Simulation summary

1. fcc Ir (Fm-3m), (110) surface, 8.2 Å film: PBEsol work function 5.10 eV [measured: work function = 5.42 eV (fcc, single crystal, (110) face, field emission retarding potential)]
2. NiAl4 (I4/m): MEAM (force field) volume 14.4 Å³/atom
3. B2 NiMn(110) surface (No. 221), 16.3 Å slab: PBEsol magnetic moment 2.16 μB/atom
4. ordered CuI₀.₅Cl₀.₅ (No. 115): PET-OMat-S (machine-learned potential) volume 23.7 Å³/atom
5. Sn₄Si₄C₅Ge₃ (No. 6): PBEsol volume 16.8 Å³/atom
6. CdZn2S3 (P3m1), neutral Cd vacancy (site 1 of 2), 36-atom cell, from the pure elements: MACE-MPA-0+D3(BJ) (machine-learned potential) formation energy 2.99 eV
7. hexagonal InGaO3 (P63/mmc), (10-10) surface, 8.6 Å film: PBE+D3(BJ) electron affinity 4.83 eV
8. ordered PbS₀.₅Se₀.₅(112̄0) surface (No. 166), 4.3 Å slab: PBEsol electron affinity 3.21 eV
9. zinc-blende AlP: PBE volume 20.9 Å³/atom
10. GaAlO₃ (No. 155), Pb_{Ga} center, 1 in every 8 substituted: LDA calculated widest gap near the Fermi level 1.734 eV, calculated gap between filled and empty levels 0.000 eV [measured: GaAlO3 (alloy, R-3c): band gap = 6.45 eV (film, XPS energy-loss onset)]
11. Fe₃CoNi₄ (No. 6): PET-OMat-S (machine-learned potential) formation energy -0.01 eV/atom
12. Bi₂S₃ (No. 166): PBE+D3 volume 26.1 Å³/atom [measured: Bi2S3 (Pnma): volume = 25.11 Å³/atom (diffraction)]
13. Sb₂FeGaO₆ (No. 146), Ge_{Sb} center (site 2 of 2), 1 in every 6 substituted: PBE (remark: doubtful) calculated widest gap near the Fermi level 0.450 eV, calculated gap between filled and empty levels 0.450 eV
14. Sn₂SiGe₃ (No. 156): MACE-MPA-0 (machine-learned potential) formation energy 0.07 eV/atom
15. BaSrCa₂F₈ (No. 10): PBEsol formation energy -3.91 eV/atom
16. AlGa5As6 (P31m): PBE volume 23.7 Å³/atom
17. In₂AlGaO₆ (No. 146): MACE-MPA-0+D3(BJ) (machine-learned potential) bulk modulus 174 GPa
18. PbTiO₃ (No. 2), Sb_{Pb} center, 1 in every 8 substituted: PBE calculated widest gap near the Fermi level 2.238 eV, calculated gap between filled and empty levels 0.000 eV
19. SnGeSi8 (Cm): HSE06 calculated band gap 0.52 eV
20. Ga₂ScInO₆ (No. 146), V_{Sc}⁰ center, cell size N_atoms = 40: PBEsol calculated widest gap near the Fermi level 2.579 eV, calculated gap between filled and empty levels 0.000 eV
21. ZrNbBSi(112̄0) surface (No. 160), 5.1 Å slab: PBE calculated band gap 0.00 eV
22. GeSiO4 (C2221): PBE hole mass (harmonic mean over directions) 2.652 m_e
23. ordered Sn₀.₅Ge₀.₅O₂(001) surface (No. 14), 9.8 Å slab: RPBE ionization potential 7.23 eV
24. Cd₆S₃Se₂Te (No. 156), Se_{S}⁰ center (site 2 of 3), cell size N_atoms = 36: PBE mean outward shift of the defect site's first shell of neighbours 0.088 Å, largest shift of a host atom 0.090 Å